* chalcopyrite BeSiAs2, (110) face, 15.1-Å-thick slab: r²SCAN theoretical direct band gap 1.296 eV
* TlSe-type indium(II) telluride, (100) face, 4.3-Å-thick slab: HSEsol theoretical direct band gap 1.209 eV [measured: bulk InTe (tetragonal TlSe-type, I4/mcm): band gap 0.4 eV (77 K, scanning tunnelling spectroscopy)]
* HfO2 (Pca21): GGA-PBEsol theoretical direct band gap 4.668 eV [measured: HfO2 (phase not stated): smallest direct gap 5.9 eV]
* KMgBi (#129), (100) face, 7.3-Å-thick slab: HSE06@PBE theoretical direct band gap 0.844 eV [measured: bulk KMgBi (P4/nmm): band gap 0.02 eV (single crystal, 5.2 K, scanning tunnelling spectroscopy)]